Calculated properties

Q: What does MACE-MPA-0 (machine-learned potential) give for ZrMoSi₄ (P2)?
A: The lowest optical phonon frequency at Γ (imaginary shown as negative) is 122.8 cm^-1.

Q: What does PBE+U give for SrLa₂Fe₂O₇ (I4mm)?
A: The cell volume per atom is 13.2 Å³ per atom.

Q: What does MACE-MPA-0 (machine-learned potential) give for InPO₄ (P3₁21) (remark: without LO-TO splitting)?
A: The top zone-centre optical mode is 1077 cm^-1.

Q: What does HSE06@PBE give for W₂SeTe₃ (P3m1)?
A: The theoretical smallest direct gap is 1.305 eV.

Q: What does CHGNet 0.3.0 (machine-learned potential) give for a freestanding sheet of GeS (with the lattice vectors of GeSe) (remark: without LO-TO splitting)?
A: The top zone-centre optical mode is 210 cm^-1.

Task: estimate the PW91 result for NaBiHf₂O₆ (P4mm) (remark: doubtful: it includes the strain energy of another functional's geometry).
Answer: formation energy from the elements -2.62 eV per atom

Q: What does PBE+U give for EuCoC4 (Pbam)?
A: The formation energy from the elements is 0.67 eV per atom.

Task: estimate the DFT-PBEsol result for PdSn₄ (Ccce) (under uniaxial strain of -0.5% in the [001] direction).
Answer: N(E) within ~0.2 eV of EF 0.338 states/eV per atom, strain energy Es 0.225 meV atom⁻¹ and uniaxial stress (tension positive) -0.450 GPa

Task: estimate the PET-OMAD-S (machine-learned potential) result for ScIn₂AlN₄ (Cmmm).
Answer: formation energy from the elements -0.65 eV per atom

Task: estimate the rev-vdW-DF2 result for GePb₄C₅ (R3m).
Answer: N(E) within ~0.2 eV of EF 0.288 states/eV per atom

Task: estimate the DFT-r2SCAN result for KCu₂NbSe₄ (Ama2) (under biaxial strain of -2.4% in the (001) plane) (remark: doubtful).
Answer: directionally averaged hole effective mass (harmonic mean) 1.012 mₑ

Q: What does DFT-r2SCAN give for MgCd₂Zn₂O₅ (R3m)?
A: The theoretical band gap is 0.41 eV.

Task: estimate the DFT-PBE result for alpha-NaFeO2-type NaInO₂ (R-3m) (with the lattice vectors of CuInO₂).
Answer: theoretical band gap 1.02 eV
When unstrained NaInO2 (rhombohedral delafossite, R-3m) is measured, the band gap is 3.9 eV (powder, diffuse reflectance spectroscopy).

Task: estimate the DFT-r2SCAN result for Hf3NbO8 (P-4m2) (remark: doubtful: it includes the strain energy of another functional's geometry).
Answer: formation energy from the elements -3.55 eV per atom

Task: estimate the DFT-r2SCAN result for BiCr₆SbO₁₂ (F-43m).
Answer: theoretical band gap on the k-point mesh, which may exceed the true gap (0 if below 0.1 eV) 0.00 eV

Q: What does DFT-PBE give for D023 Pd₃Tl (remark: doubtful)?
A: The N(E) within ~0.2 eV of EF is 0.336 states/eV per atom.

Q: What does GW (G₀W₀@PBE) give for Cu₂ScGaO₄ (P-3m1)?
A: The theoretical band gap is 1.96 eV.

Q: What does DFT-r2SCAN give for Ba2ZrTiO6 (Fm-3m)?
A: The theoretical smallest direct gap is 2.814 eV.

Q: What does PET-OMat-S (machine-learned potential) give for CoNiC4 (R-3m)?
A: The formation energy from the elements is 1.69 eV per atom.

Q: What does DFT (LDA) give for a sheet of HfSnS4 (on the lattice of TiSnS4) (remark: doubtful)?
A: The electron work function is 6.51 eV.

Task: estimate the PET-OMat-S (machine-learned potential) result for Pt₄GeSi₃ (Pm).
Answer: lowest optical phonon frequency at Γ (imaginary shown as negative) -29.96 cm^-1

Task: estimate the DFT (LDA) result for Pb₂ZrTiO₆ (P4mm).
Answer: theoretical band gap 1.69 eV

Q: What does PBE+D3(BJ) give for Sb₂S₂Te (I4/mmm) (at 1.5 gigapascals)?
A: The cell volume per atom is 24.0 Å³ per atom.

Q: What does DFT-PBEsol give for CoNiB₂ (P2₁/m) (under uniaxial strain of -2.4% in the [001] direction)?
A: The theoretical band gap is 0.00 eV.